compound & space group & theory & remark & result & experiment \\
\hline
rhombohedral CrAuS2 & No. 166 & PBE & - & site magnetic moment (max.) 2.56 Bohr magnetons; saturation magnetisation μ_0M_s 0.00 T; magnetic energy difference ΔE = E_other − EFM (lowest-energy other order) -19 meV per magnetic atom & - \\
rhombohedral TaNiBa2O6 & No. 166 & r²SCAN+U & the magnetic order is undecided & site magnetic moment (max.) 1.73 Bohr magnetons; saturation magnetisation μ_0M_s 0.08 T; magnetic energy difference ΔE = E_other − EFM (lowest-energy other order) 0.0 meV per magnetic atom & - \\
MnFeRh2 & Fm-3m & r²SCAN & - & site magnetic moment (max.) 3.88 Bohr magnetons; saturation magnetisation μ_0M_s 1.92 T; Fermi-level spin polarization magnitude 63 %; magnetic energy difference ΔE = E_other − EFM (lowest-energy other order) 66 meV per magnetic atom & - \\
monoclinic TaCoTe2 & No. 14 & r²SCAN & - & site magnetic moment (max.) 1.11 Bohr magnetons; saturation magnetisation μ_0M_s 0.00 T; Fermi-level spin polarization magnitude 0.0 %; magnetic energy difference ΔE = E_other − EFM (lowest-energy other order) -29 meV per magnetic atom & - \\
CuAsF5 & P21 & r²SCAN & - & site magnetic moment (max.) 0.73 Bohr magnetons; saturation magnetisation μ_0M_s 0.00 T; magnetic energy difference ΔE = E_other − EFM (lowest-energy other order) -33 meV per magnetic atom & - \\
orthorhombic FeTlS2 & No. 46 & r²SCAN & - & site magnetic moment (max.) 3.34 Bohr magnetons; saturation magnetisation μ_0M_s 0.00 T; magnetic energy difference ΔE = E_other − EFM (lowest-energy other order) -553 meV per magnetic atom & FeTlS2 (C2/m): ordered moment 1.85 μB (powder, for Fe, neutron diffraction) \\
tetragonal PdMnLaSi2 & No. 119 & r²SCAN & - & site magnetic moment (max.) 3.72 Bohr magnetons; saturation magnetisation μ_0M_s 0.51 T; Fermi-level spin polarization magnitude 20 %; magnetic energy difference ΔE = E_other − EFM (lowest-energy other order) 11 meV per magnetic atom & - \\
cubic Y2C & No. 227 & r²SCAN+rVV10 & - & site magnetic moment (max.) 0.04 Bohr magnetons; saturation magnetisation μ_0M_s 0.08 T; Fermi-level spin polarization magnitude 12 %; magnetic energy difference ΔE = E_other − EFM (lowest-energy other order) 11 meV per magnetic atom & - \\
orthorhombic TaInS3I & No. 29 & r²SCAN+rVV10 & the magnetic order is undecided & site magnetic moment (max.) 0.29 Bohr magnetons; saturation magnetisation μ_0M_s 0.05 T; Fermi-level spin polarization magnitude 56 % & - \\
Li4Mn2Sb3 & Cmc21 & r²SCAN & - & site magnetic moment (max.) 4.20 Bohr magnetons; saturation magnetisation μ_0M_s 0.55 T; Fermi-level spin polarization magnitude 100 %; magnetic energy difference ΔE = E_other − EFM (lowest-energy other order) 14 meV per magnetic atom & - \\
tetragonal Fe3CsO4 & No. 112 & r²SCAN+U & - & site magnetic moment (max.) 3.70 Bohr magnetons; saturation magnetisation μ_0M_s 0.21 T; magnetic energy difference ΔE = E_other − EFM (lowest-energy other order) -154 meV per magnetic atom & - \\
CsCo2Te2 & I4/mmm & r²SCAN+rVV10 & the magnetic order is undecided & site magnetic moment (max.) 2.07 Bohr magnetons; saturation magnetisation μ_0M_s 0.00 T; Fermi-level spin polarization magnitude 0.0 %; magnetic energy difference ΔE = E_other − EFM (lowest-energy other order) -1 meV per magnetic atom & - \\
NaCl-type BiGd & - & r²SCAN+rVV10 & - & site magnetic moment (max.) 7.10 Bohr magnetons; saturation magnetisation μ_0M_s 0.00 T; Fermi-level spin polarization magnitude 0.0 %; magnetic energy difference ΔE = E_other − EFM (lowest-energy other order) -11.7 meV per magnetic atom & - \\
SrCo2Ge2 & I4/mmm & r²SCAN & - & site magnetic moment (max.) 1.33 Bohr magnetons; saturation magnetisation μ_0M_s 0.00 T; Fermi-level spin polarization magnitude 0.0 %; magnetic energy difference ΔE = E_other − EFM (lowest-energy other order) -31 meV per magnetic atom & - \\
orthorhombic Fe2MnSe4 & No. 23 & r²SCAN & - & site magnetic moment (max.) 4.08 Bohr magnetons; saturation magnetisation μ_0M_s 0.00 T; magnetic energy difference ΔE = E_other − EFM (lowest-energy other order) -318 meV per magnetic atom & - \\
cubic Au3Fe4CaO12 & No. 204 & r²SCAN+U & - & site magnetic moment (max.) 3.92 Bohr magnetons; saturation magnetisation μ_0M_s 0.00 T; Fermi-level spin polarization magnitude 0.0 %; magnetic energy difference ΔE = E_other − EFM (lowest-energy other order) -37 meV per magnetic atom & - \\
cubic PtMnLiGe & No. 216 & r²SCAN & - & site magnetic moment (max.) 3.95 Bohr magnetons; saturation magnetisation μ_0M_s 0.83 T; Fermi-level spin polarization magnitude 54 %; magnetic energy difference ΔE = E_other − EFM (lowest-energy other order) 151.8 meV per magnetic atom & - \\
tetragonal Mn2ThC & No. 129 & r²SCAN+rVV10 & the magnetic order is undecided & site magnetic moment (max.) 3.34 Bohr magnetons; saturation magnetisation μ_0M_s 0.00 T; Fermi-level spin polarization magnitude 0.0 %; magnetic energy difference ΔE = E_other − EFM (lowest-energy other order) -315 meV per magnetic atom & - \\
K2RuSb2 & Ibam & r²SCAN & - & site magnetic moment (max.) 0.51 Bohr magnetons; saturation magnetisation μ_0M_s 0.00 T; Fermi-level spin polarization magnitude 0.0 %; magnetic energy difference ΔE = E_other − EFM (lowest-energy other order) -6 meV per magnetic atom & - \\
KCu2ClF5 & Ima2 & r²SCAN+rVV10 & - & site magnetic moment (max.) 0.97 Bohr magnetons; saturation magnetisation μ_0M_s 0.00 T; Fermi-level spin polarization magnitude 32 %; magnetic energy difference ΔE = E_other − EFM (lowest-energy other order) -49.4 meV per magnetic atom & - \\
monoclinic CrMgO2 & No. 12 & r²SCAN+U & - & site magnetic moment (max.) 3.00 Bohr magnetons; saturation magnetisation μ_0M_s 0.00 T; magnetic energy difference ΔE = E_other − EFM (lowest-energy other order) -164 meV per magnetic atom & - \\
cubic AlNiCoMn & No. 216 & HSE06 & - & site magnetic moment (max.) 3.68 Bohr magnetons; saturation magnetisation μ_0M_s 1.22 T; magnetic energy difference ΔE = E_other − EFM (lowest-energy other order) 102 meV per magnetic atom & AlNiCoMn (alloy, Pm-3m): saturation moment per atom 1.175 μB (5 K, magnetisation isotherm to 50 kOe) \\
Sr3Mn2Sb2Te2 & R3m & r²SCAN & - & site magnetic moment (max.) 4.28 Bohr magnetons; saturation magnetisation μ_0M_s 0.00 T; magnetic energy difference ΔE = E_other − EFM (lowest-energy other order) -206 meV per magnetic atom & - \\
MnMoCl6 & R-3 & r²SCAN+U & - & site magnetic moment (max.) 4.48 Bohr magnetons; saturation magnetisation μ_0M_s 0.19 T; magnetic energy difference ΔE = E_other − EFM (lowest-energy other order) -26 meV per magnetic atom & - \\